Ba2ZrSnO6 (space group Fm-3m) (at 5 GPa) was studied in rigid-ion Morse (force field), where its V/N equals 14.0 Å3/atom. TaSnSe3Te (space group No. 156) was studied in rVV10, where its V/N equals 26.4 Å3/atom. strontium bismuth niobium oxide (Sr2BiNbO6) (space group No. 123) was studied in GGA-PBE, where its V/N equals 15.8 Å3/atom. In3Ga (space group Cmmm) was studied in GGA-PBEsol, where its V/N equals 23.7 Å3/atom. Within r²SCAN, rubidium antimonide (RbSb2) (space group No. 12) is found to have a V/N of 41.5 Å3/atom. Within revPBE, Zn2SSe (space group No. 31) is found to have a V/N of 23.1 Å3/atom. Within GGA-PBEsol, Ge6TeS2Se3 (space group No. 8) (remark: doubtful: it relaxed to a cell whose proportions differ from the given one's by over 8%) is found to have a V/N of 23.9 Å3/atom. the Fe-Pt-Pd-Ni compound FePtPdNi (space group No. 47) (at 4 GPa) was studied in EAM (force field), where its V/N equals 12.6 Å3/atom. gallium aluminum antimonide (Ga2AlSb3) (space group No. 8) was studied in GGA-PBEsol, where its V/N equals 28.8 Å3/atom. gamma-CuTi-type ZrAg was studied in GGA-PBEsol, where its V/N equals 19.3 Å3/atom. Measurements on it find a volume of 19.85 Å³/atom (diffraction). Within rev-vdW-DF2, Pt3S2Se4 (space group C2/m) is found to have a V/N of 20.1 Å3/atom. Hf2SiGe (space group No. 12) was studied in r²SCAN, where its V/N equals 18.1 Å3/atom.